With r²SCAN, we obtain for Rh₃Ru₅ in P2/m a density of states within about 0.2 eV of the Fermi energy of 0.956 states/eV per atom.
With HSEsol, we obtain for Hf₃N₄Y₂ in P3̄m1 a density of states within about 0.2 eV of the Fermi energy of 0.208 states/eV per atom.
With TM, we obtain for Lu₂SeSi in R3̄m (using the Sc₂SiSe cell parameters) a density of states within about 0.2 eV of the Fermi energy of 0.272 states/eV per atom and an average vF of 5.094 10⁵ m/s.
With PBEsol+SOC, we obtain for RuFe2ZnC in P4/mmm (+3.6% uniaxial strain along [001], other dimensions held) a density of states within about 0.2 eV of the Fermi energy of 0.670 states/eV per atom, a maximum atom-resolved spin moment of 1.912 μB and a largest absolute orbital contribution to an atom's magnetic moment of 0.062 μB.
With rMS-RPBEl, we obtain for AuMnRh in P4/nmm a density of states within about 0.2 eV of the Fermi energy of 0.590 states/eV per atom, a spin polarization near EF of 20.30 % and a maximum atom-resolved spin moment of 3.798 μB.
Calculations on indium bismuthide (InBi) in P4/nmm (biaxially strained by +1.6% in the (110) plane) with HSE06 (remark: doubtful: the k-mesh, or the interpolation on it, may be too coarse) yield a density of states within about 0.2 eV of the Fermi energy of 0.118 states/eV per atom.
In experiments on FeS (NiAs type, P63/mmc) at ambient pressure, the magnetic anisotropy constant is 0.01 MJ/m³. In experiments on FeS (P-62c) at ambient pressure, the ordered moment is 3.21 μB (for Fe). With PBEsol, we obtain for iron(II) sulfide (FeS) in P6̄m2 (at a pressure of 6 GPa) (remark: not the ground state) a density of states within about 0.2 eV of the Fermi energy of 0.971 states/eV per atom, an average vF of 2.698 10⁵ m/s, a spin polarization near EF of -36.48 %, a maximum atom-resolved spin moment of 1.871 μB, an E_MAE (easy axis > 0) of 0.319 meV atom⁻¹ and a magnetocrystalline anisotropy energy density (positive for an easy axis) of 4.221 MJ/m³.
Calculations on TiMoInC in P63mc with r²SCAN yield a density of states within about 0.2 eV of the Fermi energy of 0.395 states/eV per atom, a GH of 106.4 GPa, a VRH-averaged elastic modulus E of 261.9 GPa, a second-order elastic constant C11 of 306.4 GPa, a second-order elastic constant C12 of 81.62 GPa and a second-order elastic constant C13 of 99.97 GPa.
Calculations on Au₂CuLa₂Pt₃ in Cm (+2.4% biaxial strain in (001), no Poisson relaxation) with r²SCAN (remark: doubtful) yield a density of states within about 0.2 eV of the Fermi energy of 0.297 states/eV per atom.
Calculations on GaMn₂Nb in Fm3̄m with BEEF-vdW yield a density of states within about 0.2 eV of the Fermi energy of 0.797 states/eV per atom, an average vF of 2.065 10⁵ m/s, a spin polarization near EF of -95.84 % and a maximum atom-resolved spin moment of 1.238 μB.
Calculations on FeTa₄Ti in C2/m with r²SCAN yield a density of states within about 0.2 eV of the Fermi energy of 1.004 states/eV per atom, a spin polarization near EF of -4.00 % and a maximum atom-resolved spin moment of 1.550 μB.
With r²SCAN, we obtain for Co₄Ga₂MgV in P4/mmm a density of states within about 0.2 eV of the Fermi energy of 0.593 states/eV per atom, a spin polarization near EF of 54.42 % and a maximum atom-resolved spin moment of 0.565 μB.
With GAM, we obtain for Cu₃Pd₅ in P4/mmm a density of states within about 0.2 eV of the Fermi energy of 1.030 states/eV per atom.
With r²SCAN+rVV10, we obtain for STaTe₃Zr in P3m1 (biaxially strained by -1.5% in the (0001) plane) a density of states within about 0.2 eV of the Fermi energy of 0.600 states/eV per atom.
With mBEEF, we obtain for Nb2Fe3Ni in R-3m (spins up-up-down) a density of states within about 0.2 eV of the Fermi energy of 1.145 states/eV per atom, a spin polarization near EF of 12.56 % and a maximum atom-resolved spin moment of 1.840 μB.
As measured, CuFeS2 (chalcopyrite, tetragonal, I-42d) has an ordered moment of 3.57 μB (for Fe, 4.2 K, powder neutron diffraction). Calculations on copper iron sulfide (CuFeS₂) in I4̄ with optB88-vdW yield a density of states within about 0.2 eV of the Fermi energy of 0.280 states/eV per atom and a maximum atom-resolved spin moment of 2.768 μB.